CuFr₂F₅ in No. 123; DFT-PBEsol (remark: doubtful); ΔE_f -2.12 eV/atom
ordered Sn₀.₃Si₀.₇ in No. 119; SevenNet-l3i5 (machine-learned potential); volume 24.5 Å^3/atom
NbTa₃Hf₂C₆ in No. 164; SCAN (remark: doubtful: it includes the strain energy of another functional's geometry); ΔE_f -0.81 eV/atom
MgOCl in C2/m; HSE06+D3; density 2.682 g/cm3; average nearest-neighbor distance 2.015 Å; a-axis lattice constant 5.702 Å; b-axis lattice constant 3.841 Å; c-axis length 8.662 Å; interaxial angle β in the conventional cell 98.48 °
AlMoSi in No. 153, in the unit cell of TaAlSi; DFT-r2SCAN; theoretical bandgap energy 0.00 eV
WTeCl₄ in No. 2; r2SCAN+D3(BJ); directionally averaged hole effective mass (harmonic mean) 1.574 m₀
NiAs-type palladium monotelluride, uniaxially strained by -2.25% along [0001]; r2SCAN+SOC; theoretical bandgap energy 0.00 eV [lab value: unstrained PdTe (P63/mmc): band gap = 0 eV (a metal, no gap)]
Ge₃STe₅ in No. 156; SCAN+rVV10; ΔE_f 0.04 eV/atom
HfNi5 in F-43m; rMS-RPBEl (remark: doubtful: the cells may be in different spin or electronic states, so their differences needn't come from the stated change); density of electronic states g(E) within roughly 0.2 eV on either side of the Fermi level 0.797 states/eV per atom
AlRuBiLaO₆ in No. 146; PBEsol+SOC; density of electronic states g(E) within roughly 0.2 eV on either side of the Fermi level 0.451 states/eV per atom; largest atomic spin magnetic moment 0.682 Bohr magnetons; max. abs. orbital moment on a single atom 0.077 Bohr magnetons
Al₂Ga₂As₂PSb in No. 3; r2SCAN+SOC; conduction-band effective mass 0.14 m₀
Co2B in I4/mcm; DFT (LDA); ΔE_f -0.34 eV/atom
Zn₂Li₂Na₂Se₃S in No. 8; DFT-PBEsol (remark: doubtful); total (electronic + ionic) dielectric constant 10.6
LiNa₅Cl₃Br₃ in No. 1; BEEF-vdW; conduction-band effective mass 0.46 m₀
zinc silicon diarsenide (ZnSiAs₂) in No. 160; PET-OMat-S (machine-learned potential) (remark: metallic, and in good metals electrons carry most of the heat; the lattice part leaves out scattering by electrons, so may be too high); direction-averaged lattice contribution to the thermal conductivity at 300 K 11.52 W/(m K); κ_L (⊥ c, 300 K) 13.10 W/(m K); c-axis lattice thermal conductivity at 300 K 8.363 W/(m K); isotopically pure lattice thermal conductivity κ_pure at 300 K, averaged over x, y and z 11.74 W/(m K) [lab value: ZnSiAs2 (I-42d): thermal conductivity = 14 W/(m K) (298 K), thermal conductivity = 0.14 W/(cm K), or 14 W/(m K) (300 K), thermal conductivity = 14 W/(m K) (300 K)]
Sn₄SSeTe₂ in No. 160; optB88-vdW; volume 31.3 Å^3/atom